cubic PtHg₄ [Im3̄m] | DFT (LDA) | formation energy: 0.14 eV/atom [experiment: formation enthalpy = -82 kJ/mol, or -0.17 eV/atom (quoted)]
tetragonal Cs₃HI₂ [P4/mmm] | r²SCAN+D3(BJ) (remark: doubtful: it includes the strain energy of another functional's geometry) | formation energy: -1.30 eV/atom
trigonal SnZn₂O₃ [P3m1] | DFT (PBE) | formation energy: -1.21 eV/atom
trigonal SnPb₂CGe₂ [P3m1] | DFT (LDA) (remark: doubtful: it includes the strain energy of another functional's geometry) | formation energy: 0.76 eV/atom
rhombohedral Ga₂SeTe₂ [R3m] | rev-vdW-DF2 | formation energy: -0.24 eV/atom
orthorhombic W₂HfVS₈ [Pmm2] | rSCAN (remark: doubtful: it includes the strain energy of another functional's geometry) | formation energy: -1.00 eV/atom
trigonal NbSnS₂Se₂ [P3m1] | MACE-MPA-0 (machine-learned potential) (remark: doubtful: it includes the strain energy of another functional's geometry) | formation energy: -0.47 eV/atom
monoclinic MgCdZn₂Te₄ [Cm] | DFT (PBEsol) | formation energy: -0.48 eV/atom
TaNbW2 [C2/m], C2/m order with 44% unlike pairs | PET-OMat-S (machine-learned potential) | formation energy: -0.04 eV/atom
tetragonal HfZrCN [P4/mmm] | PET-MAD-S 1.6 (machine-learned potential) | formation energy: -1.57 eV/atom
hexagonal W₃ZrS₄Se₄ [P6̄m2] | PBE+D3(BJ) | formation energy: -0.81 eV/atom
WMoSe₄, nanosheet | DFT (PBE) (remark: doubtful: it includes the strain energy of another functional's geometry) | formation energy: -0.51 eV/atom
orthorhombic AlBN₂ [Amm2] | DFT (r2SCAN) (remark: doubtful: it includes the strain energy of another functional's geometry) | formation energy: -0.91 eV/atom
Lu2ZnS4 [Fd-3m] | PBEsol+D3(BJ) | formation energy: -1.83 eV/atom
ScLu2AlO6 [R3] | DFT (PBEsol) (remark: doubtful: it includes the strain energy of another functional's geometry) | formation energy: -3.42 eV/atom
MgNiTe2 [P-4m2] | DFT (r2SCAN) (remark: doubtful: it includes the strain energy of another functional's geometry) | formation energy: -0.40 eV/atom
Au2Cl3 [R-3c] | AM05 (remark: doubtful: it includes the strain energy of another functional's geometry) | formation energy: 0.08 eV/atom
orthorhombic Sn₂Si₃CGe₄ [Imm2] | DFT (PBEsol) | formation energy: 0.28 eV/atom
orthorhombic InGaSb₂ [C222] | SevenNet-0 (machine-learned potential) | formation energy: 0.04 eV/atom
rhombohedral Ca₄PdO₆ [R3̄c] | DFT (PBE) | formation energy: -2.32 eV/atom
rhombohedral Sc₂InGaS₆ [R3] | DFT (PBE) | formation energy: -1.17 eV/atom
tetragonal WSiC₂ [P4̄m2] | SCAN | formation energy: 0.50 eV/atom
monoclinic Sr₂Zr₂Ir₄Ga [C2/m] | DFT (PBE) | formation energy: -0.47 eV/atom
Cs₂AgSbCl₆ double perovskite | PET-MAD-S 1.6+D3(BJ) (machine-learned potential) | formation energy: -1.58 eV/atom
orthorhombic Ag₅In₃Sb₄ [Pmm2] | DFT (r2SCAN) (remark: doubtful: it includes the strain energy of another functional's geometry) | formation energy: 0.09 eV/atom
tetragonal AgSrN [P4₂/mmc] | TPSS (remark: doubtful: it includes the strain energy of another functional's geometry) | formation energy: -0.20 eV/atom
trigonal Ca₃SiS [P3m1] | DFT (PBEsol) | formation energy: -0.82 eV/atom
orthorhombic Ag₂Nb₃S₆Te [Amm2] | PET-OMAD-S (machine-learned potential) | formation energy: -0.91 eV/atom
rhombohedral Ag₂SeP [R3̄m] | PET-OMat-S (machine-learned potential) | formation energy: 0.21 eV/atom
ScInAlN3 [I4mm] | PET-OMAD-S (machine-learned potential) | formation energy: -0.95 eV/atom
cubic ZnAl [Pm3̄m] | DFT (LDA) | formation energy: 0.13 eV/atom
tetragonal PbZrO₃ [P4mm] | DFT (r2SCAN) (remark: doubtful: it includes the strain energy of another functional's geometry) | formation energy: -2.77 eV/atom